{"formula": "ordered Al0.5In1.5SbBi", "sg": "Fmm2, no. 42", "xc": "r2SCAN meta-GGA", "mean interatomic distance between aluminum and its 4 nearest neighbouring atoms [angstrom]": 2.728}
{"formula": "Ir2TaTi3", "sg": "Cmmm, no. 65", "xc": "WC", "DOS within ~0.2 eV of EF [states/eV per atom]": 0.582}
{"formula": "RbCsHCl", "sg": "R3m, no. 160", "case": "(0001) biaxial strain, ε = +0.8%", "xc": "LC-ωPBE", "theoretical lowest direct band-gap energy E_dir [eV]": 9.701, "total energy per atom referenced to zero strain [meV/atom]": 0.260, "mean biaxial stress (tension positive) [GPa]": 0.147}
{"formula": "ordered Ta0.6Nb0.4", "sg": "I4/mmm, no. 139", "xc": "DFT (PBEsol)", "intrinsic resistivity at 300 K [μΩ·cm]": 15.6}
{"formula": "PtSi3C3Sn", "sg": "Pm, no. 6", "xc": "r2SCAN meta-GGA", "formation energy [eV/atom]": 0.12}
{"formula": "SnCdS2", "sg": "C2/m, no. 12", "case": "(001) biaxial strain, ε = -1.2%", "xc": "GW (G0W0 from r2SCAN)", "theoretical VBM–CBM gap [eV]": 0.34}
{"formula": "Ti2WAu", "sg": "Ama2", "xc": "BEEF-vdW", "mean atomic volume [Å^3/atom]": 16.5}
{"formula": "ordered Mg1.5Zn0.5Ag", "sg": "P4/mmm, no. 123", "xc": "MS-PBEl", "DOS within ~0.2 eV of EF [states/eV per atom]": 0.299}
{"formula": "wolframite-type magnesium tungstate", "measured": "refractive index 2.0478 (at 633 nm, middle principal value, prism coupler)", "xc": "DFT (PBEsol)", "lowest optical phonon frequency at Γ (imaginary shown as negative) [1/cm]": 97.07, "⟨ε∞⟩": 4.416, "static refractive index n(0) averaged over directions": 2.101}
{"formula": "Sn2Hf2O", "sg": "P4/mmm, no. 123", "xc": "MACE-MPA-0 (machine-learned potential)", "formation energy [eV/atom]": -0.73}
{"formula": "WTiSi2O8", "sg": "Imm2, no. 44", "xc": "DFT (PBEsol)", "remark": "doubtful", "formation energy [eV/atom]": -2.53}
{"formula": "SrCuSi", "sg": "P4/nmm", "xc": "DFT (PBEsol)", "phonon-limited basal-plane resistivity at 300 K [μΩ·cm]": 19.80, "c-axis resistivity due to electron-phonon scattering at 300 K [μΩ·cm]": 137.8, "λ": 0.397, "electronic mean free path ℓ at 300 K [nm]": 6.470}